| Compound | Space group | Case | Method | Remark | Result | measured |
|---|---|---|---|---|---|---|
| tetragonal LaSi<sub>2</sub>NbO<sub>8</sub> | I-4m2 | substitutional gallium on the silicon site (site 1 of 2), sublattice concentration 1/8 | GGA-PBEsol | - | calculated widest gap near the Fermi level 2.255 eV; calculated gap between filled and empty levels 0.000 eV | - |
| trigonal Al<sub>4</sub>Ga<sub>2</sub>PAs<sub>5</sub> | P3m1 | substitutional tellurium on the arsenic site (site 5 of 5), sublattice concentration 1/15 | r²SCAN | - | calculated widest gap near the Fermi level 1.421 eV; calculated gap between filled and empty levels 0.000 eV | - |
| trigonal W<sub>4</sub>Se<sub>7</sub>Te | P3m1 | substitutional phosphorus on the selenium site (site 7 of 7), sublattice concentration 1/21 | HSE | doubtful: the moment doesn't fit the electron count, so bands are partly filled on this k-mesh | calculated widest gap near the Fermi level 0.231 eV; calculated gap between filled and empty levels 0.000 eV; net spin moment of the cell 0.778 μB; largest spin moment on one atom 0.150 μB | - |
| rhombohedral gallium fluoride | - | substitutional sulfur on the fluorine site, 16.7% S substitution | PBEsol+D3(BJ) | - | calculated widest gap near the Fermi level 1.085 eV; calculated gap between filled and empty levels 0.648 eV | undoped GaF3 (rhombohedral, R-3c): band gap = 9.6 eV |
| monoclinic magnesium cadmium zinc oxide MgCdZn<sub>4</sub>O<sub>6</sub> | P2/m | - | GGA-PBE | - | calculated widest gap near the Fermi level 0.720 eV; calculated gap between filled and empty levels 0.720 eV | - |
| orthorhombic tin tungsten oxide SnWO<sub>5</sub> | Pmc2<sub>1</sub> | substitutional aluminum on the tin site, sublattice concentration 1/4 | r²SCAN | - | calculated widest gap near the Fermi level 1.025 eV; calculated gap between filled and empty levels 0.000 eV | - |
| stishovite (SiO2) | P42/mnm | neutral F interstitial, 24-atom cell | GGA-PBEsol | - | calculated widest gap near the Fermi level 3.755 eV; calculated gap between filled and empty levels 1.108 eV | undoped SiO2 (P42/mnm): optical gap = 8.75 eV (single crystal, 290 K, optical absorption threshold) |
| monoclinic Al<sub>5</sub>GaP<sub>5</sub>As | Cm | - | LDA | - | calculated widest gap near the Fermi level 1.450 eV; calculated gap between filled and empty levels 1.450 eV | - |
| trigonal ScGe<sub>2</sub>SbTe<sub>5</sub> | P3m1 | neutral antimony-on-scandium antisite defect, simulation box of 36 atoms | r2SCAN0 | - | calculated widest gap near the Fermi level 1.457 eV; calculated gap between filled and empty levels 1.457 eV | - |
| orthorhombic magnesium lithium nitride MgLiN | Imm2 | neutral hydrogen interstitial, biaxial ε<sub>∥</sub> = -2.4% on (110), 24 atoms/cell | HSEsol | doubtful: the moment doesn't fit the electron count, so bands are partly filled on this k-mesh | calculated widest gap near the Fermi level 1.441 eV; calculated gap between filled and empty levels 0.000 eV; net spin moment of the cell 0.750 μB; largest spin moment on one atom 0.166 μB | undoped MgLiN (alloy, Fm-3m): band gap = 3.3 eV |
| ilmenite nickel(II) titanate | - | substitutional gallium on the nickel site, sublattice concentration 1/8 | HSE | - | calculated widest gap near the Fermi level 3.615 eV; calculated gap between filled and empty levels 0.216 eV; net spin moment of the cell 13 μB; largest spin moment on one atom 1.702 μB | - |
| monoclinic indium aluminum phosphide In<sub>3</sub>Al<sub>2</sub>P<sub>5</sub> | Cm | - | HSE06@PBE | - | calculated widest gap near the Fermi level 1.916 eV; calculated gap between filled and empty levels 1.916 eV | In3Al2P5 (alloy, P63mc): band gap = 2.23 eV (nanostructure, 300 K, photoluminescence) |
| trigonal C<sub>5</sub>Si | P3m1 | substitutional nitrogen on the carbon site (site 5 of 5), biaxially strained by +0.75% in the (0001) plane ({111} in cubic notation), substituted fraction 1/45 | GFN1-xTB (tight binding) | - | calculated widest gap near the Fermi level 1.123 eV; calculated gap between filled and empty levels 0.000 eV | - |
| Si3Ge3N8 | Pm | C substituting for N (site 5 of 8), 12.5% C | GGA-PBEsol | - | calculated widest gap near the Fermi level 1.672 eV; calculated gap between filled and empty levels 0.072 eV | - |
| trigonal hafnium zirconium sulfide HfZrS<sub>4</sub> | P-3m1 | neutral oxygen interstitial, biaxial ε<sub>∥</sub> = +1.5% on (0001), 24 atoms/cell | HSE03 | - | calculated widest gap near the Fermi level 1.378 eV; calculated gap between filled and empty levels 1.378 eV | - |
| rhombohedral indium gallium aluminum nitride In<sub>2</sub>GaAl<sub>2</sub>N<sub>5</sub> | R3m | substitutional germanium on the indium site (site 2 of 2), sublattice concentration 1/6 | GGA-PBE | - | calculated widest gap near the Fermi level 0.469 eV; calculated gap between filled and empty levels 0.000 eV | - |
| GaAl3N4 | P3m1 | O substituting for N (site 1 of 4), 1 in 16 | LDA | - | calculated widest gap near the Fermi level 3.004 eV; calculated gap between filled and empty levels 0.000 eV | Al0.75Ga0.25N (alloy, wurtzite, P63mc): band gap = 5.25 eV (film, 300 K, deep-UV photoluminescence) |
| cubic STO | Pm-3m | - | mBJ | - | calculated widest gap near the Fermi level 2.963 eV; calculated gap between filled and empty levels 2.963 eV | band gap = 3.2 eV (bulk) |
| Bi<sub>2</sub>Se<sub>2</sub>Te | - | neutral selenium-on-tellurium antisite defect in a sheet, simulation box of 35 atoms | HSE | - | calculated widest gap near the Fermi level 1.493 eV; calculated gap between filled and empty levels 1.493 eV | - |
| famatinite AlGa<sub>3</sub>As<sub>4</sub> | - | neutral aluminum vacancy, simulation box of 40 atoms | r²SCAN | - | calculated widest gap near the Fermi level 1.125 eV; calculated gap between filled and empty levels 0.000 eV | Ga0.75Al0.25As (alloy, F-43m): band gap = 1.81 eV (film, 300 K, direct, reflectivity) |
| trigonal hafnium zirconium sulfide Hf<sub>3</sub>ZrS<sub>8</sub> | P-3m1 | - | HSE | - | calculated widest gap near the Fermi level 1.622 eV; calculated gap between filled and empty levels 1.622 eV | - |
| trigonal Mo<sub>3</sub>WSeTe<sub>7</sub> | P3m1 | neutral tellurium vacancy (site 1 of 7), simulation box of 36 atoms | HSE | - | calculated widest gap near the Fermi level 0.830 eV; calculated gap between filled and empty levels 0.830 eV; net spin moment of the cell 2 μB; largest spin moment on one atom 0.804 μB | - |
| chalcopyrite magnesium silicon nitride | I-42d | - | PBE0@PBE | - | calculated widest gap near the Fermi level 5.439 eV; calculated gap between filled and empty levels 5.439 eV | MgSiN2 (wurtzite-type superstructure, orthorhombic, Pna21): band gap = 5.6 eV (powder, X-ray absorption and emission spectroscopy) |
| PbZnS2 | R-3m | Bi substituting for Pb, under -4.5% of biaxial strain in the (0001) plane (on the ordered crystal's own axes), 1 in 8 | rev-vdW-DF2 | - | calculated widest gap near the Fermi level 0.841 eV; calculated gap between filled and empty levels 0.000 eV | - |
| monoclinic PtSn<sub>2</sub>SSe<sub>5</sub> | Cm | - | PBE+D3(BJ) | - | calculated widest gap near the Fermi level 0.597 eV; calculated gap between filled and empty levels 0.597 eV | - |
| tetragonal indium aluminum antimonide InAlSb<sub>2</sub> | P-4m2 | at a (001) biaxial strain of -2.25% | r²SCAN | - | calculated widest gap near the Fermi level 0.900 eV; calculated gap between filled and empty levels 0.900 eV | - |
| orthorhombic strontium hydride | - | substitutional calcium on the strontium site, sublattice concentration 1/8 | r2SCAN+D4 | - | calculated widest gap near the Fermi level 3.661 eV; calculated gap between filled and empty levels 3.661 eV | - |
| triclinic Cs<sub>2</sub>SiSe<sub>4</sub> | P-1 | - | MS2 | - | calculated widest gap near the Fermi level 2.409 eV; calculated gap between filled and empty levels 2.409 eV | - |
| rhombohedral magnesium zinc oxide MgZnO<sub>2</sub> | R3m | neutral interstitial oxygen, simulation box of 28 atoms | GGA-PBE | - | calculated widest gap near the Fermi level 1.792 eV; calculated gap between filled and empty levels 1.792 eV | MgZnO2 (alloy, P63mc): band gap = 4.5 eV (film) |
| tetragonal AlPS<sub>4</sub> (aluminum thiophosphate) | P-42c | substitutional tin on the aluminum site, sublattice concentration 1/4 | r2SCAN+D3(BJ) | - | calculated widest gap near the Fermi level 1.195 eV; calculated gap between filled and empty levels 0.324 eV | - |
| monoclinic indium gallium aluminum nitride InGa<sub>3</sub>Al<sub>2</sub>N<sub>6</sub> | Cm | substitutional carbon on the nitrogen site (next to 3 Al and 1 Ga), sublattice concentration 1/18 | HSE06+D3(BJ)-ATM | - | calculated widest gap near the Fermi level 1.357 eV; calculated gap between filled and empty levels 0.813 eV; net spin moment of the cell 1 μB; largest spin moment on one atom 0.368 μB | - |
| Ge6Si | C2/m | - | PBE0 | - | calculated widest gap near the Fermi level 1.691 eV; calculated gap between filled and empty levels 1.691 eV | - |